First-principles data

[DFT (PBE)] TaNb2C3 (P-3m1, #164): cell volume per atom = 11.2 Å3/atom
[MACE-MPA-0 (machine-learned potential)] tetragonal Pt2Si (remark: doubtful): cell volume per atom = 15.6 Å3/atom; vs measured: volume = 15.49 Å³/atom (diffraction)
[SevenNet-l3i5 (machine-learned potential)] SrCu2O2 (I41/amd, #141): cell volume per atom = 15.0 Å3/atom
[DFT (PBE)] double perovskite Sr2AlTaO6 (Fm-3m, #225): cell volume per atom = 12.1 Å3/atom
[DFT (PBEsol)] Rb3Au3Sb2 (R-3m, #166): cell volume per atom = 32.1 Å3/atom; vs measured: volume = 32.49 Å³/atom (diffraction)
[PBE+D3(BJ)] ReSTe (P63mc): cell volume per atom = 19.7 Å3/atom; vs measured: ReSTe (F-43m): volume = 21.19 Å³/atom (diffraction)
[DFT (PBE)] CSi2 (Imm2, #44): cell volume per atom = 13.1 Å3/atom
[SevenNet-l3i5 (machine-learned potential)] CrSi2 (I4/mmm): cell volume per atom = 11.9 Å3/atom; vs measured: CrSi2 (P6422): volume = 12.02 Å³/atom (diffraction)
[DFT-LDA] Sr2TiSnO6 (P4mm, #99): cell volume per atom = 12.3 Å3/atom
[DFT (PBE)] phi-AgIn2: cell volume per atom = 23.3 Å3/atom; vs measured: volume = 22.17 Å³/atom (diffraction)
[DFT (PBEsol)] ordered In0.4Ga0.4Al0.2As (Cm, #8): cell volume per atom = 24.8 Å3/atom
[r2SCAN meta-GGA] K3NaTeSeO8 (P3m1, #156): cell volume per atom = 16.6 Å3/atom